compound & symmetry & case & method & volume [Å³ per atom] & experiment \\
\hline
hexagonal ScF3 & P63/mmc & - & DFT (PBEsol) & 9.8 & ScF3 (Pm-3m): volume 16.15 Å³/atom (300 K, diffraction) \\
hexagonal UFeSn & P-62m & - & PET-OMat-S (machine-learned potential) & 19.2 & - \\
tetragonal Mg3LiAg2 & P4/mmm & - & DFT (PBEsol) & 18.2 & - \\
rhombohedral Ni3Te4 & R-3m & P = 5 GPa & DFT (r2SCAN) & 19.3 & - \\
hexagonal Sc4GaC2Sb & P-6m2 & - & DFT (r2SCAN) & 17.6 & - \\
tetragonal HfNi2Zn & P4/mmm & - & DFT (PBEsol) & 13.6 & - \\
tetragonal BeO & P42/mnm & (100) in-plane biaxial strain of +2% & Tersoff (force field) & 8.2 & unstrained BeO (P42/mnm): volume 6.97 Å³/atom (diffraction) \\
tetragonal Pt5GeP & P4/mmm & - & DFT (r2SCAN) & 15.3 & - \\